PET-OMat-S (machine-learned potential) run on Mn3Cu3ZnAl5 in P4mm, uniaxially strained by -0.8% along [100] finished: mean atomic volume = 13.2 A^3/atom
LDA run on W3C in Pnma, biaxially strained by -1.6% in the (010) plane finished: mean atomic volume = 12.5 A^3/atom
PET-MAD-S 1.6+D3(BJ) (machine-learned potential) run on CuBr-IV in P4/nmm finished: mean atomic volume = 21.4 A^3/atom; vs lab value: CuBr (F-43m): volume 23.03 Å³/atom (diffraction)
r2SCAN run on Ti3Hf2C2N3 in Imm2, -1% biaxial strain in the (001) plane finished: mean atomic volume = 10.6 A^3/atom
PBE+U run on Rb4Fe3ZnF12 in R-3m finished: mean atomic volume = 16.1 A^3/atom
PBEsol run on WOS in Cmmm finished: mean atomic volume = 14.1 A^3/atom
revTPSS run on monoclinic Ag3VO4 finished: mean atomic volume = 14.2 A^3/atom; vs lab value: volume 14.58 Å³/atom (100 K, diffraction)
MACE-MPA-0 (machine-learned potential) run on cadmoselite (CdSe) finished: mean atomic volume = 30.3 A^3/atom; vs lab value: volume 28.05 Å³/atom (diffraction)
r2SCAN run on Zn3Ge in I4/mmm finished: mean atomic volume = 15.5 A^3/atom
PBEsol run on SrCaZrCrO6 in Pmmm finished: mean atomic volume = 12.3 A^3/atom
PET-OMat-S (machine-learned potential) run on W2MoCrN4 in Cm, -0.75% biaxial strain in the (100) plane finished: mean atomic volume = 9.6 A^3/atom
r2SCAN+D4 run on S in P3_121 finished: mean atomic volume = 25.3 A^3/atom; vs lab value: S (Fddd): volume 25.76 Å³/atom (298 K, diffraction)
PET-MAD-S 1.6+D3(BJ) (machine-learned potential) run on Ga2Al2As3Bi in Pm, uniaxially strained by -0.5% along [100] finished: mean atomic volume = 24.6 A^3/atom
PET-OMAD-S+D3(BJ) (machine-learned potential) run on WMoS3Se in P3m1, -2.25% biaxial strain in the (0001) plane finished: mean atomic volume = 16.3 A^3/atom
PBE run on Na4Cd2CS2 in P4/mmm finished: mean atomic volume = 21.3 A^3/atom
EAM (force field) run on CoNi in Imma finished: mean atomic volume = 11.8 A^3/atom
PBEsol run on MgZn2Se3 in P3m1 finished: mean atomic volume = 23.6 A^3/atom
r2SCAN+D3(BJ) run on AlB7N8 in Fmm2, P = 2 GPa finished: mean atomic volume = 8.9 A^3/atom
PBEsol run on Ga2AlAs3 in I-4m2 finished: mean atomic volume = 22.8 A^3/atom
PBE run on m-HfO2, P = 12 GPa finished: mean atomic volume = 10.9 A^3/atom; vs lab value: HfO2 (P21/c) at ambient pressure: volume 11.53 Å³/atom (diffraction)
PBEsol run on CsCl-type RuSi in Pm-3m, biaxially strained by -2% in the (001) plane finished: mean atomic volume = 12.0 A^3/atom
LDA run on SnSi2CGe2 in P3m1 finished: mean atomic volume = 18.7 A^3/atom
WC run on c-Si finished: mean atomic volume = 20.1 A^3/atom; vs lab value: volume 20.02 Å³/atom (300 K, diffraction)
PET-OMat-S (machine-learned potential) run on Nb4AlN5 in C2/m, -1% biaxial strain in the (100) plane finished: mean atomic volume = 10.4 A^3/atom